[PET-OMAD-S (machine-learned potential)] W2MoSi6 [C222], biaxial ε∥ = -1%, (010) plane (remark: without LO-TO splitting): highest-frequency Γ mode without LO–TO splitting = 426 cm^-1
[DFT-PBEsol] GaAl2Sb3 [I-4m2], +1% strain applied along the [001] axis: a-axis length = 4.341 Å, length of lattice vector c = 18.59 Å, D_calc = 4.636 g/cm3, mean nearest-neighbor separation = 2.664 Å, shortest center-to-vertex distance in the Al coordination polyhedron = 2.670 Å, d_max from Al to its first coordination shell = 2.672 Å
[PET-OMat-S (machine-learned potential)] Hg2SSe [P3m1], +2% strain applied along the [0001] axis: lowest zone-centre optic mode frequency (negative when imaginary) = 24.55 cm^-1
[EAM (force field)] W7Mo [P-4m2], [001] axis strained by +1.6%, remaining dimensions unchanged: elastic strain energy = 6.525 meV atom⁻¹, σ (uniaxial, tension positive) = 7.775 GPa
[DFT-PBEsol] TiMoN [I-4m2]: electronic density of states near the Fermi level (within about 0.2 eV) = 0.568 states/eV per atom
[DFT-r2SCAN] In4NP2Sb [P-4m2]: a-axis length = 4.155 Å, length of lattice vector c = 11.47 Å, D_calc = 5.512 g/cm3, mean nearest-neighbor separation = 2.478 Å, shortest center-to-vertex distance in the In coordination polyhedron = 2.296 Å, d_max from In to its first coordination shell = 2.756 Å
[SevenNet-0 (machine-learned potential)] LuZnTlC2 [P-4m2]: elastic tensor component C44 = 22.69 GPa
[MEAM (force field)] Fe2CoNi [P4/mmm], biaxial ε∥ = -2.25%, (001) plane: elastic strain energy = 3.152 meV atom⁻¹, half-trace of the in-plane stress tensor (compression negative) = -1.677 GPa
[DFT-PBE] TaNb2MoCo8 [P3m1]: electronic density of states near the Fermi level (within about 0.4 eV) = 1.489 states/eV per atom, near-EF spin polarization = -11.81 %, highest spin magnetic moment among all atomic sites = 1.161 μ_B
[DFT-PBE] MnFeAlSb [P2_1]: formation enthalpy = -0.02 eV atom⁻¹
[vdW-DF-cx] YAlO3 [I4/mcm]: V/N = 10.1 A^3/atom [expt.: YAlO3 (P63/mmc): volume 12.34 Å³/atom (diffraction)]
[TPSS] Si4GeCSn2 [Cm], biaxial ε∥ = +1.5%, (001) plane: computed band-gap energy = 0.00 eV
[PET-OMAD-S (machine-learned potential)] HfNbB4 [P6/mmm]: elastic tensor component C44 = 229.5 GPa, Poisson's ratio (Voigt–Reuss–Hill average) = 0.179, aggregate compressional wave velocity VP = 7.370 km s⁻¹, polycrystalline transverse sound velocity = 4.609 km s⁻¹, elastic Debye temperature θD = 716.5 K
[DFT-PBEsol] LaHg5 [P6/mmm]: electronic density of states near the Fermi level (within about 0.2 eV) = 0.466 states/eV per atom
[PBE+U] Tl2CoCrF7 [Imma]: a-axis length = 7.678 Å, cell parameter along the b axis = 11.14 Å, length of lattice vector c = 8.363 Å
[DFT-r2SCAN] PbTi2SiO6 [P4/mmm]: V/N = 11.8 A^3/atom